DFT results

DFT (PBEsol) predicts that CuPt-ordered GaAs₀.₅Sb₀.₅ (remark: doubtful) has a density of states within about 0.2 eV of the Fermi level of 0.025 states/eV per atom.
DFT (PBEsol) predicts that tetragonal Cd1 Ge1 S2 in I4/mcm has a volume of 25 Å³/atom.
DFT (PBEsol) gives trigonal Ga1 N2 Y1 in P3m1 a theoretical smallest direct gap of 1.125 eV.
DFT (r2SCAN) gives orthorhombic Hf1 N2 W1 in Imm2 a density of states within about 0.2 eV of the Fermi level of 0.252 states/eV per atom.
DFT (r2SCAN) predicts that tetragonal Fe1 Nb1 O6 Pb2 in P4/mmm has a density of states within about 0.2 eV of the Fermi level of 0.109 states/eV per atom, a spin polarisation near the Fermi level of -48.45 % and a largest spin moment on one atom of 4.037 μB. In the lab, PbFe0.5Nb0.5O3 (alloy, rhombohedral perovskite, R3) shows an ordered moment of 0.8 μB (polycrystal, for Fe, 77 K, neutron diffraction).
DFT (PBE) predicts that monoclinic In1 N3 Si1 Zn1 in Cc ((001)-plane biaxial strain: -1.2%) has a theoretical smallest direct gap of 1.940 eV.
PET-MAD-S 1.6 (machine-learned potential) predicts that wurtzite SiC (remark: without LO-TO splitting) has a top optical phonon of 828 cm-1. Measurements on SiC (3C (zinc blende), F-43m) find a highest zone-centre phonon of 797.5 cm⁻¹ (292 K, FTIR reflectance).
DFT (PBE) gives hexagonal Ti in P6/mmm ((10-10)-plane biaxial strain: +2%) a lowest optical phonon at the zone centre (negative if imaginary) of 124.9 cm⁻¹.
PBE+U gives hexagonal Bi3 Eu3 Sb2 Zr1 in P6₃/mcm a lattice constant a of 9.850 Å and a lattice constant c of 6.545 Å.
DFT (LDA) predicts that tetragonal ordered Ti₀.₅Zr₀.₅O₂ in I4₁/a (remark: doubtful: it includes the strain energy of another functional's geometry) has an energy relative to the R-3m structure of -142.7 meV/atom.
DFT (PBE) gives a 2D sheet of Se8 Ti1 V1 Zr2 a spin polarisation near the Fermi level of 64.86 % and a largest spin moment on one atom of 1.089 μB.
MACE-MPA-0 (machine-learned potential) gives rhombohedral Ga3 Li3 Nb1 O8 in R-3m a bulk modulus of 99 GPa.